Calculated properties

YPt7 (Fm-3m) / r²SCAN / calculated density: 18.60 g/cc / mean nearest-neighbour distance: 2.842 Å / unit-cell parameter a: 8.039 Å / mean bond length between the Y site and its 12 nearest neighbours: 2.842 Å
CaInAlSe4 (I-4), +2% biaxial strain in the (100) plane, other dimensions held / LDA / calculated band gap: 1.97 eV
Ti<sub>2</sub>Nb<sub>2</sub>Si<sub>3</sub> (R-3m, No. 166) / MACE-MPA-0 (machine-learned potential) (remark: without LO-TO splitting) / maximum zone-center phonon frequency (no LO-TO splitting): 353 cm^-1
CrGaF<sub>6</sub> (R-3, No. 148), lattice fixed to that of CrAlF<sub>6</sub> / GGA-PBEsol / mean nearest-neighbour distance: 1.896 Å
Ta3NbC4 (Fmm2) / GGA-PBEsol / N(E) within ~0.2 eV of E<sub>F</sub>: 0.813 states/eV per atom
BiCrCl6 (C2), spins 120° spiral / r2SCAN+rVV10 / net magnetization: 0.00 μB per atom
VPd<sub>3</sub> (Pm-3m, No. 221), under biaxial strain of -0.5% in the (001) plane / MACE-MPA-0 (machine-learned potential) / volume: 14.9 Å^3/atom; vs expt.: unstrained VPd3 (I4/mmm): volume = 14.34 Å³/atom (diffraction)
NaYbO<sub>2</sub> (R-3m, No. 166) / DSH (remark: 4f levels left out) / calculated band gap: 7.39 eV; vs expt.: band gap = 4.5 eV (optical absorption)
Pb<sub>3</sub>Zn<sub>2</sub>Se<sub>2</sub>Te<sub>3</sub> (R3m, No. 160) / r²SCAN / orientationally averaged effective hole mass (harmonic average): 0.565 m_e
MgTiCuGa (Pmmm, No. 47) / GGA-PBEsol / bulk modulus B: 102 GPa
Ta<sub>2</sub>Co<sub>3</sub>Ag<sub>2</sub> (R3m, No. 160) / MACE-MPA-0 (machine-learned potential) / G<sub>H</sub>: 22.06 GPa / Hill-averaged Young's modulus: 62.47 GPa / stiffness matrix element C11: 173.4 GPa / stiffness matrix element C12: 107.1 GPa / stiffness matrix element C13: 92.29 GPa / stiffness matrix element C33: 186.0 GPa
In<sub>2</sub>CrO<sub>6</sub> (I-42m, No. 121), lattice fixed to that of In<sub>2</sub>MoO<sub>6</sub> / r²SCAN / bulk modulus B: 120 GPa
SrIrAlO6 (P-31c) / r²SCAN / calculated band gap: 0.00 eV
Fe<sub>2</sub>InSi (P4/mmm, No. 123), AFM, alternating (100) planes / GGA-PBEsol / calculated density: 8.408 g/cc / mean nearest-neighbour distance: 2.463 Å
C<sub>14</sub>H<sub>8</sub>Se<sub>2</sub> (Pbca, No. 61), P = 1 GPa / LDA / orientationally averaged effective hole mass (harmonic average): 1.431 m_e
Fe<sub>14</sub>CoCd (Cmmm, No. 65), under biaxial strain of +1.2% in the (001) plane / r²SCAN / net magnetization: 2.46 μB per atom
ordered In<sub>0.5</sub>Ga<sub>0.5</sub>P<sub>0.5</sub>Sb<sub>0.5</sub> (P-4m2, No. 115) / mBEEF / volume: 27.3 Å^3/atom
IrGa (R-3m) / GGA-PBEsol / heat of formation: -0.28 eV/atom; vs expt.: IrGa (Pm-3m): formation enthalpy = -86.6 kJ/mol (298 K, direct synthesis calorimetry)
ordered AgGe<sub>0.5</sub>Si<sub>0.5</sub>Te<sub>2</sub> (Fmm2, No. 42) / mBEEF (remark: doubtful: it includes the strain energy of another functional's geometry) / heat of formation: -0.07 eV/atom
InGa5B2P8 (R3m), -1.6% uniaxial strain along [0001] / GGA-PBEsol / volume: 18.3 Å^3/atom
tetradymite-type Bi<sub>2</sub>Se<sub>2</sub>Te, +3.6% strain along the [0001] axis, no transverse cell relaxation / rev-vdW-DF2 / threshold energy for strong absorption (10 per micrometer): 1.196 eV / reflectivity at 589 nm: 64.06 % / n(589 nm): 5.382 / extinction coefficient k at 589 nm: 4.377 / n(193 nm): 1.091 / extinction coefficient k at 193 nm: 1.095
CoPdFe<sub>6</sub>Pt<sub>2</sub>Ni<sub>6</sub> (Cm, No. 8) / HSE / calculated band gap: 0.00 eV
Be<sub>3</sub>Hg<sub>3</sub>SeTe<sub>5</sub> (P3m1, No. 156), -1% uniaxial strain parallel to [0001] / MS-B86bl / strain-induced change in total energy: 0.820 meV atom⁻¹ / axial stress under uniaxial loading (tensile positive): -0.936 GPa
BaYCu<sub>2</sub>Ge<sub>2</sub> (P-3m1, No. 164) / HSE / calculated band gap: 0.00 eV
AgAuIn<sub>2</sub>S<sub>4</sub> (P222<sub>1</sub>, No. 17) / GGA-PBEsol / heat of formation: -0.36 eV/atom
C<sub>12</sub>H<sub>12</sub>N<sub>2</sub>Te<sub>2</sub> (P-1, No. 2), P = 2 GPa / r2SCAN+D3(BJ) / longest N–neighbour distance in the first coordination sphere: 1.338 Å / ΔV/V<sub>0</sub>: -11.20 %
ordered TiMo<sub>0.5</sub>W<sub>0.5</sub>Ag<sub>3</sub>Al<sub>3</sub> (Fmmm, No. 69), -1.2% uniaxial strain parallel to [010] / GGA-PBEsol / longest Al–neighbour distance in the first coordination sphere: 2.905 Å / mean lateral strain ε<sub>lat</sub>: 0.417 %
Ti<sub>4</sub>CdAg (Pmmn, No. 59) / AM05 / N(E) within ~0.4 eV of E<sub>F</sub>: 0.826 states/eV per atom
Mg6Te5Se (C2/m), +3.6% shear strain between [001] and [010] / revTPSS / effective mass of electrons: 0.24 m_e
SnInSbTe<sub>4</sub>, sheet / LDA (remark: doubtful) / electron affinity χ: 5.06 eV
Zr<sub>2</sub>TiCo<sub>3</sub>Cu<sub>6</sub> (Fmmm, No. 69), under biaxial strain of +1.6% in the (001) plane / GGA-PBEsol / N(E) within ~0.4 eV of E<sub>F</sub>: 0.370 states/eV per atom / strain-induced change in total energy: 5.087 meV atom⁻¹ / mean in-plane stress (negative in compression): 4.003 GPa
CaRhCoP2 (I-4m2) / r²SCAN / net magnetization: 0.21 μB per atom